Q: What does GLLB-SC give for Sr2TiSnO6 (I4/m) (under biaxial strain of +1% in the (001) plane)?
A: The electron band mass is 0.67 mₑ.

Q: What does PBEsol give for In4SeS3 (Pm) (sheared by +3.6% between the [001] and [010] axes)?
A: The hole effective mass (harmonic mean over directions) is 0.301 mₑ, the E(ε) − E(0) is 2.032 meV per atom and the shear stress τ is 0.789 GPa.

Q: What does PBE+D3(BJ) give for NbWO4 (P-6m2) (under biaxial strain of +1.5% in the (0001) plane) (remark: doubtful)?
A: The E(ε) − E(0) is 9.857 meV per atom.

Task: estimate the HSE06@PBE result for a sheet of BiSbSeTe2.
Answer: electron affinity χ 4.2 eV

Task: estimate the PBE result for HgZnSTe (R3m) (at 8 GPa).
Answer: minimum optical phonon frequency ω_min at the Γ point (imaginary modes negative) 20.59 cm^-1

Q: What does PBE give for WSiC2 (P-4m2)?
A: The bulk resistivity × MFP, basal plane is 7.253 10⁻¹⁶ Ω m² and the out-of-plane (c-axis) ρλ product is 8.719 10⁻¹⁶ Ω m².

Task: estimate the PBE result for Li2FeP2S6 (P312) (under biaxial strain of +1% in the (0001) plane).
Answer: total magnetic moment per atom 0.4 μB per atom

Experimentally, SiO2 (P42/mnm) has an optical gap of 8.75 eV (single crystal, 290 K, optical absorption threshold).
Q: What does PBE+D3(BJ) give for silica (C2)?
A: The theoretical minimum direct band gap is 5.733 eV.

Q: What does PBEsol give for Zr2Mo5CrN8 (P2/m) (under biaxial strain of +2.4% in the (001) plane) (remark: doubtful)?
A: The highest spin moment of any atom is 1.583 μB and the E(ε) − E(0) is 21.10 meV per atom.

Experimentally, LaTe (Fm-3m) has a volume of 33.22 Å³/atom (diffraction).
Task: estimate the PET-MAD-S 1.6 (machine-learned potential) result for rock-salt LaTe (Fm-3m).
Answer: volume 34 Å^3/atom

Task: estimate the PBE result for SrCo2Ge2 (I4/mmm).
Answer: density of states within about 0.2 eV of the Fermi energy 0.483 states/eV per atom

Q: What does r2SCAN give for HfAu2 (I4/mmm)?
A: The density of states within about 0.2 eV of the Fermi energy is 0.473 states/eV per atom and the Fermi velocity averaged over the Fermi surface is 3.266 10⁵ m/s.

Task: estimate the rVV10 result for MoReTe4 (P-6m2) (under 3 GPa).
Answer: total density of states (TDOS) at EF 0.642 states/eV per atom, spin polarisation near the Fermi level 29.93 % and highest spin moment of any atom 0.452 μB

Task: estimate the MACE-MPA-0 (machine-learned potential) result for BaSrHf2O6 (I4/mmm).
Answer: volume 15 Å^3/atom

Q: What does PBEsol give for Sr2ZrHfO6 (I4/m) (remark: without LO-TO splitting)?
A: The maximum zone-center phonon frequency (no LO-TO splitting) is 816 cm^-1.

Task: estimate the PBE result for GaAlN2 (P3m1) (under biaxial strain of -2% in the (0001) plane).
Answer: E(ε) − E(0) 12.65 meV per atom and ⟨σ∥⟩ (tension positive) -9.209 GPa

Q: What does PBE give for TaNb2W4Al (P4/mmm)?
A: The density of states within about 0.2 eV of the Fermi energy is 0.867 states/eV per atom.

Experiment gives Ga0.5In0.5P (alloy, F-43m) a band gap of 1.9 eV (298 K, direct, random alloy (disordered Ga/In)).
Task: estimate the GW (G0W0@PBEsol) result for CuAu-ordered InGaP2 (P-4m2).
Answer: theoretical minimum direct band gap 1.379 eV

Task: estimate the PBE result for LaTaTe (P4/nmm) (under 2 GPa).
Answer: volume 29 Å^3/atom

Task: estimate the optB88-vdW result for Sr2ZnN2 (I4/mmm) (remark: without LO-TO splitting).
Answer: maximum zone-center phonon frequency (no LO-TO splitting) 639 cm^-1

Task: estimate the PBE result for Co4HfZrSi4 (C2/m) (+1.5% uniaxial strain along [001], other dimensions held).
Answer: average distance from each atom to its closest neighbor 2.383 Å, shortest Si–X distance (X in the first shell) 2.247 Å and distance from silicon to the furthest atom in its first coordination sphere 2.351 Å

Experiment gives unstrained BaTiO3 (tetragonal, P4mm) a smallest direct gap of 3.05 eV (single crystal, 298 K, from k^2 extrapolation, optical absorption edge).
Q: What does PBE give for rhombohedral barium titanate (+1.6% biaxial strain in (0001), no Poisson relaxation)?
A: The theoretical minimum direct band gap is 3.232 eV.

In the lab, YAlO3 (orthorhombic distorted perovskite (Pbnm), Pnma) at ambient pressure shows an electronic permittivity of 3.677 (single crystal, along a, 300 K, spectroscopic ellipsometry).
Task: estimate the PBE result for cubic perovskite YAlO3 (Pm-3m) (at 15 GPa).
Answer: minimum optical phonon frequency ω_min at the Γ point (imaginary modes negative) 66.30 cm^-1 and orientationally averaged electronic relative permittivity εr,∞ 4.611

Q: What does PBE give for Sn2SiGe3 (P3m1)?
A: The heat of formation is 0.1 eV atom⁻¹.